Calculated properties

At the B3LYP+SOC level, Hf2SnS3Se3 (space group #156) (+3% biaxial strain in the (0001) plane) shows a calculated bandgap energy of 1.4 eV.

According to LDA, ringwoodite (magnesium orthosilicate) (+3% biaxial strain in the (110) plane) has a calculated bandgap energy of 4.3 eV. In the lab, unstrained Mg2SiO4 (forsterite, Pnma) shows a band gap of 8.8 eV (298 K, approximate value).

According to HSE06, LiThNS (space group #166) (on the lattice of LiThNSe) has a calculated bandgap energy of 2.8 eV.

At the revPBE0+SOC level, HgSc4As4Se (space group #160) (-1.5% uniaxial strain along [11-20]) shows a calculated bandgap energy of 2.7 eV.

At the WC level, HfPdCoSi2 (space group #119) shows a calculated bandgap energy of 0.0 eV.

At the GW (G₀W₀@r2SCAN) level, Mg2Cd5STe6 (space group #160) shows a calculated bandgap energy of 1.4 eV.

According to r2SCAN, BeCuGaTe3 (space group #8) has a calculated bandgap energy of 0.6 eV.

According to r2SCAN, ordered Mo0.5W0.5SiC2 (space group #156) has a calculated bandgap energy of 0.0 eV.

At the HSE06 level, LaAuSe2 (space group #12) shows a calculated bandgap energy of 1.9 eV.

According to HSE06, SrV2O6 (space group C2/m) (at 2 GPa) has a calculated bandgap energy of 3.9 eV.

According to LAK, ordered In0.8Al0.2As0.2Sb0.8 (space group #160) (remark: doubtful: so small a gap may close between the k-points) has a calculated bandgap energy of 0.1 eV.

At the MGGAC level, scheelite-type CaMoO4 (space group I41/a) (-0.5% biaxial strain in the (110) plane) shows a calculated bandgap energy of 4.1 eV. Measurements on unstrained CaMoO4 (I41/a) find a band gap of 4.76 eV (single crystal, optical absorption edge).

According to HSE06, α-zinc diphosphide (+1% biaxial strain in the (001) plane) has a calculated bandgap energy of 2.2 eV. In the lab, ZnP2 (P43212) shows a band gap of 2.22 eV (roughly, an indirect gap, at 4.2 K, by optical absorption, on a single crystal).

According to HISS, 1T-vanadium diselenide (+1.5% shear strain between [1-100] and [11-20]) has a calculated bandgap energy of 0.0 eV.

At the r2SCAN level, MgScNO (space group #123) (+1.2% uniaxial strain along [001]) shows a calculated bandgap energy of 1.3 eV.

According to HSE06, Ga2AlAs3 (space group Pmm2) has a calculated bandgap energy of 1.7 eV.

At the DSH level, argyrodite Li6PO5Cl shows a calculated bandgap energy of 9.4 eV.

At the HSE06 level, SrBeSbH (space group #156) shows a calculated bandgap energy of 2.0 eV.

At the LC-ωPBE level, BaMg2As2 (space group #70) shows a calculated bandgap energy of 5.5 eV.

At the PBEsol+DMFT level, niobium metal (+1% biaxial strain in the (001) plane) shows a calculated bandgap energy of 0.0 eV. When unstrained Nb (Im-3m) is measured, the band gap is 0 eV (a metal, no gap).

At the r2SCAN+D4 level, ordered In0.6Al0.4P (space group #119) (+2% biaxial strain in the (001) plane) shows a calculated bandgap energy of 1.6 eV. Experimentally, In0.6Al0.4P (alloy, P63mc) has a band gap of 2.23 eV (nanostructure, 300 K, photoluminescence).

According to DD-r2SCANH, ordered Hg0.25Zn0.75Se0.5Te0.5 (space group #8) has a calculated bandgap energy of 1.1 eV.

At the AK13 level, BaCaZnP2 (space group Cmc21) shows a calculated bandgap energy of 1.7 eV.

At the HSE06 level, ordered In0.2Ga0.6Al0.2As0.4Sb0.6 (space group #8) (at 3 GPa) shows a calculated bandgap energy of 1.1 eV.